[r²SCAN+D3(BJ)] Ti3PtS8 (space group R-3m), at 1.5 GPa: volume per atom = 18.8 Å3/atom
[HSE06] C1 Cr1 N2 Ta2 (space group I4/mmm) (remark: doubtful): formation energy = -0.71 eV atom⁻¹
[EAM (force field)] Ni7 Pd2 Pt2 (space group C2/m) (remark: without LO-TO splitting): ω_max(Γ) = 264 cm^-1
[HSE06] delafossite PdCoO2 (space group R-3m), +2% uniaxial strain along [0001]: mean density of states in a window of roughly ±0.2 eV centred on E_F = 0.081 states/eV per atom, elastic strain energy = 7.102 meV/atom, uniaxial stress σ (positive in tension) = 11.13 GPa
[r²SCAN] Br1 I2 Pt1 (space group C2/c), +2% biaxial strain in the (001) plane, other dimensions held: elastic strain energy = 1.958 meV/atom, mean in-plane stress σ_∥ (positive = tensile) = 0.473 GPa
[MACE-MPA-0 (machine-learned potential)] Pt2 Ta3 Ti1 V2 (space group I4mm): formation energy = -0.37 eV atom⁻¹
[rVV10] C32H16B2Co2O8 (space group P-1): lattice constant a = 9.234 Å, cell length b = 12.39 Å, c lattice constant = 12.60 Å, crystal density = 1.614 g/cm³, average distance from each atom to its closest neighbor = 1.199 Å, shortest C–neighbor distance in the first coordination shell = 1.086 Å; vs observed: a = 9.226, b = 12.609, c = 12.694 Å (single crystal, 93 K, single-crystal X-ray diffraction, on the paper's own axes)
[r²SCAN] Bi1 Cu2 In3 (space group Fmm2): mean density of states in a window of roughly ±0.2 eV centred on E_F = 0.382 states/eV per atom
[PET-MAD-S 1.6 (machine-learned potential)] Ge3 Mo1 Nb4 (space group I4/mcm): formation energy = -0.50 eV atom⁻¹
[r²SCAN+rVV10] Al1 As8 Ga3 In4 (space group P-4m2): m_h* (harmonic average over directions) = 0.085 m0
[HSE06] Co1 Ni1 O4 Zn1 (space group Imma): highest spin magnetic moment among all atomic sites = 0.890 μB
[HSE06] La5AgS8 (space group I-4), +1.6% biaxial strain in the (100) plane, other dimensions held: average distance from each atom to its closest neighbor = 2.868 Å, shortest La–neighbor distance in the first coordination shell = 2.877 Å, maximum first-shell La–neighbour separation r_max = 3.281 Å
[MS0] NKN (KNaNb2O6) (space group Amm2): computed E_g (direct) = 3.150 eV
[PBE0@PBE] auric chloride (AuCl3) (space group P21/c), at 2 GPa: computed E_g (direct) = 3.205 eV
[r²SCAN] B6 Mg1 Ti2 (space group P6/mmm): elastic modulus C33 = 421.7 GPa, elastic modulus C44 = 190.9 GPa, ν (Hill average) = 0.126, longitudinal sound speed in the polycrystalline material = 11.54 km s⁻¹, transverse elastic wave velocity in the polycrystal = 7.546 km s⁻¹, Debye temperature Θ_D from the average sound velocity = 1193 K
[HSE06] Al6 Mo1 O12 (space group R-3) (remark: doubtful): conduction-band effective mass = 6.12 m0